Task: estimate the r²SCAN+D3(BJ) result for monoclinic BaSrZnB2O6 (Cm, #8).
Answer: electron effective mass 0.50 electron masses

Q: What does HSE06 give for NaIn3P2Te2 (P-4m2)?
A: The calculated band gap is 1.18 eV.

Task: estimate the r2SCAN result for tetragonal NbMoN (P4/nmm, #129) (biaxial ε_∥ = +1%, (001) plane).
Answer: calculated band gap 0.00 eV

Task: estimate the r²SCAN+SOC result for orthorhombic FeB (Cmcm, #63) (biaxial ε_∥ = -1.2%, (001) plane).
Answer: density of states within about 0.2 eV of the Fermi level 0.481 states/eV per atom, largest spin moment on one atom 1.975 μB and largest orbital moment on one atom, in size 0.022 μB
Experimentally, unstrained FeB (Pnma) has an ordered moment of 1.1 μB (for Fe, 4 K, magnetisation).

Q: What does TPSS give for rhombohedral BaPdAgIn (R3m, #160)?
A: The formation energy is -0.41 eV per atom.

Q: What does PBEsol give for monoclinic Ba4PI4Br (C2/m, #12) (remark: without LO-TO splitting)?
A: The highest zone-center phonon is 193 cm⁻¹.

Task: estimate the r2SCAN result for triclinic ordered KAgCdSe1.5S0.5 (P1, #1) (remark: doubtful: the cell and its end members may not have kept one structure).
Answer: energy of mixing from KAgCdSe2 and KAgCdS2 in the P2/c structure 1.081 meV/atom

Q: What does SOGGA give for tetragonal Au6Pd (P4/mmm, #123)?
A: The formation energy is 0.05 eV per atom.

Q: What does SG4 give for NiGaGe (P4/nmm)?
A: The calculated band gap is 0.00 eV.

Q: What does PET-MAD-S 1.6 (machine-learned potential) give for orthorhombic La3HfSc2Ga6 (Cmmm, #65)?
A: The highest zone-centre vibration of the computed cell is 210.1 cm⁻¹.

Q: What does HSE06 give for rhombohedral ordered Sc0.4In0.2Al0.4N (R-3m, #166) ((0001) in-plane biaxial strain of -3.6%, no out-of-plane cell relaxation)?
A: The calculated band gap is 1.69 eV.

Q: What does r2SCAN give for monoclinic Ba2Ag2Se3 (C2/m, #12)?
A: The electron effective mass is 0.22 electron masses.

Q: What does GFN1-xTB (tight binding) give for W2Mo2S7Se (P3m1) (+0.75% biaxial strain in the (0001) plane) (remark: doubtful: it relaxed to a cell whose proportions differ from the given one's by over 8%; without LO-TO splitting)?
A: The highest zone-center phonon is 439 cm⁻¹.

Task: estimate the r²SCAN+rVV10 result for monoclinic ordered Cs0.5Rb0.5H2As (Pm, #6).
Answer: hole mass (harmonic mean over directions) 0.609 m_e

Q: What does optB88-vdW give for rhombohedral Ba2NF (R-3m, #166) (biaxial ε_∥ = +0.8%, (0001) plane)?
A: The volume is 23.0 Å³ per atom.

Task: estimate the r2SCAN result for L12 FePd3 (Pm-3m) (+4.5% biaxial strain in the (110) plane).
Answer: density 10.22 g/cm³, mean distance to the nearest neighbour 2.649 Å, shortest distance from Pd to its first shell of neighbours 2.649 Å, longest distance from Pd to its first shell of neighbours 2.852 Å and strain normal to the (110) plane -2.945 %

Task: estimate the PBEsol result for hexagonal Ag2LaZn3 (P6/mmm, #191).
Answer: volume 18.6 Å³ per atom

Task: estimate the r2SCAN result for rock-salt NaF (biaxial ε_∥ = -3%, (111) plane).
Answer: volume 11.6 Å³ per atom
As measured, unstrained NaF (Fm-3m) has a volume of 12.44 Å³/atom (303 K, diffraction).

Task: estimate the LDA result for rhombohedral ordered Cd0.25Zn0.75O (R3m, #160) (remark: doubtful: the gap is so narrow that the bands may be crossed or inverted).
Answer: calculated band gap 0.06 eV
In experiments on Cd0.25Zn0.75O (alloy, P63mc), the band gap is 2.46 eV (film, near-band-edge luminescence).

Task: estimate the SCAN+rVV10 result for tetragonal BiOCl.
Answer: calculated band gap 2.90 eV
In experiments on it, the band gap is 3.19 eV (indirect).

Q: What does PBEsol give for tetragonal MoRu2Cu (I4/mmm, #139)?
A: The bulk modulus is 280 GPa.

Task: estimate the HSE06 result for tetragonal Pt4NiPd3Si4 (I-42m, #121).
Answer: volume 14.0 Å³ per atom

Task: estimate the LDA result for tetragonal Rh5Zn (P4/mmm, #123) (biaxial ε_∥ = +2.4%, (001) plane).
Answer: volume 13.4 Å³ per atom

Task: estimate the rVV10 result for monoclinic As3PS6 (Pm, #6).
Answer: shear modulus (Hill average) 12.60 GPa, Young's modulus (Hill average) 32.85 GPa and Poisson's ratio (Hill average) 0.304

Q: What does r2SCAN give for orthorhombic ordered PbGe0.4Si0.6 (Imm2, #44)?
A: The density of states within about 0.2 eV of the Fermi level is 0.374 states/eV per atom.

Q: What does r2SCAN give for monoclinic Bi2Sn2O7 (C2/m, #12)?
A: The electron effective mass is 0.58 electron masses.

Task: estimate the PET-MAD-S 1.6 (machine-learned potential) result for SrAg2Se2 (P-3m1) (remark: without LO-TO splitting).
Answer: highest zone-center phonon 161 cm⁻¹

Q: What does r2SCAN give for monoclinic Ba2N2H (C2/c, #15) (biaxial ε_∥ = -2%, (001) plane) (remark: without LO-TO splitting)?
A: The highest zone-center phonon is 1315 cm⁻¹.

Q: What does PET-OMat-S (machine-learned potential) give for Pb7SnSe8 (P4/mmm)?
A: The lowest optical phonon at the zone centre (negative if imaginary) is -58.94 cm⁻¹.

Task: estimate the DD-RSH-CAM result for RbY2InS4 (P-6m2) (+2% biaxial strain in the (11-20) plane).
Answer: calculated band gap 2.77 eV

Q: What does r2SCAN give for hexagonal GeC (P-6m2, #187) ((0001) in-plane biaxial strain of -3%, no out-of-plane cell relaxation)?
A: The calculated band gap is 0.54 eV.

Q: What does PBEsol give for trigonal AcCuTeO6 (P312, #149)?
A: The elastic constant C44 is 56.90 GPa, the largest spin moment on one atom is 0.930 μB, the Poisson's ratio (Hill average) is 0.330, the longitudinal speed of sound in a polycrystal is 5.323 km/s, the transverse speed of sound in a polycrystal is 2.682 km/s and the elastic Debye temperature is 373.0 K.